A molybdenum-on-niobium substitution (Mo_Nb) in ordered Ta0.5Nb0.5Co2 (space group F-43m) (sublattice concentration 1/4) was studied in PBEsol (remark: doubtful), where its total spin moment ms of the cell equals 2.127 μ_B and its highest spin moment of any atom equals 0.150 μ_B.

Within r2SCAN, ordered Sn0.5Si2.5N4 (space group Pm) is found to have a lattice constant a of 7.716 Å, a b lattice parameter of 2.985 Å and a lattice parameter c of 7.855 Å.

Within PBEsol, ordered Hf0.5Ti0.5Si2 (space group F222) is found to have a cell volume per atom of 14.9 Å^3/atom.

Within PBEsol, a neutral missing aluminum atom (v_Al) in ordered Ga0.5Al0.5N (space group P3m1) (36 atoms/cell) is found to have a mean outward relaxation of the nearest neighbours around the defect of 0.225 Å and a maximum atomic displacement in the host lattice of 0.244 Å.

Within PBE+D3(BJ), a neutral missing silicon atom (v_Si) (site 2 of 2) in ordered Si0.75Ge0.25O2 (space group C2) (24 atoms/cell) is found to have a total spin moment ms of the cell of 4 μ_B and a highest spin moment of any atom of 0.932 μ_B.

Within PBEsol, the (010) surface of BiSb3SeTe5 (space group Cm) (8.5 Å film) is found to have a conduction band minimum below the vacuum level of 4.06 eV.

the Ga2AlNP2 (11-20) surface (space group P3m1) (film 7.3 angstroms in thickness) was studied in PBEsol, where its avg. NN distance rNN equals 2.115 Å, its extent of the slab's atomic coordinates along the surface normal equals 6.312 Å and its closest atom–atom distance equals 1.867 Å.

Within PBE, ordered Sn0.5Ge0.5O2 (space group P2) is found to have a mass density of 4.362 g/cm^3, an avg. NN distance rNN of 1.825 Å, a lattice constant a of 6.087 Å, a b lattice parameter of 5.291 Å, a lattice parameter c of 9.056 Å and an interaxial angle β in the conventional cell of 91.41 °.

HfGeO4 (space group I41/a) was studied in SevenNet-0 (machine-learned potential), where its cell volume per atom equals 10.5 Å^3/atom. In the lab, it shows a volume of 10.34 Å³/atom (diffraction).

A neutral N vacancy (next to 2 In and 4 Sc) in Sc3InN4 (space group Cmmm) (32-atom cell) was studied in PBEsol, where its mean outward relaxation of the nearest neighbours around the defect equals 0.044 Å and its maximum atomic displacement in the host lattice equals 0.131 Å.

A neutral Sn vacancy in rutile SnO2 (space group P42/mnm) (24-atom cell) was studied in HSE06 (remark: doubtful), where its theoretical maximum gap around the Fermi energy equals 0.908 eV. Experimentally, undoped SnO2 (rutile, P42/mnm) has a band gap of 3.7 eV.

Within r2SCAN, NbMo3S4Se4 (space group Pm) (remark: doubtful: it includes the strain energy of another functional's geometry) is found to have a formation energy from the elements of -0.91 eV per atom.

the NaBiS2 (11-20) surface (space group R-3m) (film 12.0 angstroms in thickness) was studied in HSE06, where its theoretical lowest direct band-gap energy E_dir equals 2.363 eV. In experiments on NaBiS2 (alloy, Fm-3m), the band gap is 1.4 eV (nanostructure, optical absorption).

An arsenic-on-carbon substitution (As_C) (next to 3 Si) in ordered Ge0.5Si0.5C (space group P3m1) (sublattice concentration 1/18) was studied in PBE+D3(BJ) (remark: doubtful), where its substitutional energy equals 1.62 eV.

α-cristobalite SiO2 was studied in PBEsol (remark: doubtful), where its lattice parameter c equals 7.036 Å. In experiments on it, a = 4.97, c = 6.93 Å (α-cristobalite, 298 K).

A sheet of TiSSe was studied in PBEsol, where its work function φ equals 5.48 eV.